CsFeSe2 (Immm), spins ferromagnetic
functional: WC
remark: doubtful: it includes the strain energy of another functional's geometry
formation enthalpy: -0.65 eV atom⁻¹

ClMn$_2$Sb (P3m1, #156)
functional: AM05
remark: doubtful: it includes the strain energy of another functional's geometry
formation enthalpy: 0.26 eV atom⁻¹

SSe$_3$Zn$_4$ (R3m, #160)
functional: MACE-MPA-0+D3(BJ) (machine-learned potential)
formation enthalpy: -0.72 eV atom⁻¹

GaGeS$_4$Sb (I$\bar{4}$m2, #119)
functional: DFT (LDA)
formation enthalpy: -0.33 eV atom⁻¹

CCrN$_2$Zr$_2$ (P$\bar{3}$m1, #164)
functional: vdW-DF
remark: doubtful: it includes the strain energy of another functional's geometry
formation enthalpy: -1.23 eV atom⁻¹

MoS$_2$Se$_2$W (Pm, #6)
functional: r2SCAN+rVV10
remark: doubtful: it includes the strain energy of another functional's geometry
formation enthalpy: -0.85 eV atom⁻¹

Al4TeSe2S (P3m1)
functional: SevenNet-l3i5+D3(BJ) (machine-learned potential)
formation enthalpy: -0.59 eV atom⁻¹

N$_5$Nb$_3$Zr$_2$ (R$\bar{3}$m, #166)
functional: PET-MAD-S 1.6 (machine-learned potential)
formation enthalpy: -1.47 eV atom⁻¹

AuPdSn$_2$ (P$\bar{3}$m1, #164)
functional: DFT-r2SCAN
remark: doubtful: it includes the strain energy of another functional's geometry
formation enthalpy: -0.35 eV atom⁻¹

Al4PAs3 (Pmm2)
functional: MACE-MPA-0 (machine-learned potential)
formation enthalpy: -0.52 eV atom⁻¹

trirutile iron tellurate, ferromagnetic
functional: r2SCAN+rVV10
remark: doubtful: it includes the strain energy of another functional's geometry
formation enthalpy: -1.30 eV atom⁻¹

Bi$_2$FeMnO$_6$ (R3, #146)
functional: revPBE
remark: doubtful: it includes the strain energy of another functional's geometry
formation enthalpy: -1.22 eV atom⁻¹

HgBe4Te5 (I-4)
functional: PET-OMat-S (machine-learned potential)
formation enthalpy: -0.31 eV atom⁻¹

Li2AgAl (F-43m)
functional: DFT-PBEsol
formation enthalpy: -0.26 eV atom⁻¹

In2GaAlN4 (Pmm2)
functional: PET-MAD-S 1.6 (machine-learned potential)
formation enthalpy: -0.42 eV atom⁻¹

CoMo$_2$ (Fm$\bar{3}$m, #225)
functional: SevenNet-l3i5 (machine-learned potential)
remark: not the ground state
formation enthalpy: 0.58 eV atom⁻¹

In2Ga2PAs3 (R3m)
functional: r2SCAN+SOC
remark: doubtful: it includes the strain energy of another functional's geometry
formation enthalpy: -0.40 eV atom⁻¹

C$_3$NbSi$_2$ (I$\bar{4}$m2, #119)
functional: PET-OMat-S (machine-learned potential)
formation enthalpy: 0.06 eV atom⁻¹

Hf$_2$NaO$_6$Sb (I$\bar{4}$2m, #121)
functional: DFT-PBEsol
formation enthalpy: -2.68 eV atom⁻¹

LiBiO$_3$ (lithium bismuthate) (R$\bar{3}$c, #167)
functional: DFT-PBE
formation enthalpy: -1.21 eV atom⁻¹

AgCs$_2$F$_{12}$Fe$_3$ (C2/m, #12)
functional: PBE+U
formation enthalpy: -2.65 eV atom⁻¹

Ga$_2$Ge$_2$Te$_5$ (P$\bar{3}$m1, #164)
functional: PET-OMat-S (machine-learned potential)
remark: doubtful: it includes the strain energy of another functional's geometry
formation enthalpy: -0.13 eV atom⁻¹

Co$_2$Fe$_3$Ni (P2/m, #10)
functional: DFT-PBE
formation enthalpy: -0.02 eV atom⁻¹

Pt3NiGe2Si2 (Pm)
functional: vdW-DF-cx
formation enthalpy: -0.53 eV atom⁻¹

KVOS (Pmm2)
functional: DFT-PBEsol
formation enthalpy: -1.37 eV atom⁻¹

Co$_6$Ge$_6$Y (P6/mmm, #191)
functional: PET-OMat-S (machine-learned potential)
formation enthalpy: -0.34 eV atom⁻¹

CrF3 (R-3c), spins ferromagnetic
functional: DFT-PBEsol
formation enthalpy: -2.59 eV atom⁻¹
experimental value: CrF3 (R-3c): formation enthalpy = -2.971 eV/atom (298.15 K, critical assessment of measured equilibria)

LuYFe4 (F-43m)
functional: r2SCAN+rVV10
remark: doubtful: it includes the strain energy of another functional's geometry
formation enthalpy: 0.02 eV atom⁻¹

Al$_2$HfO$_6$Sr (R32, #155)
functional: DFT-PBE
formation enthalpy: -3.00 eV atom⁻¹

Al$_3$B$_3$N$_5$P (P3m1, #156)
functional: DFT-PBE
remark: doubtful: it includes the strain energy of another functional's geometry
formation enthalpy: -0.31 eV atom⁻¹

Cs$_2$O$_4$PbSi (P$\bar{3}$m1, #164)
functional: DFT-r2SCAN
remark: doubtful: it includes the strain energy of another functional's geometry
formation enthalpy: -1.13 eV atom⁻¹

Co$_4$NbTa (R$\bar{3}$m, #166)
functional: AM05
remark: doubtful: it includes the strain energy of another functional's geometry
formation enthalpy: -0.25 eV atom⁻¹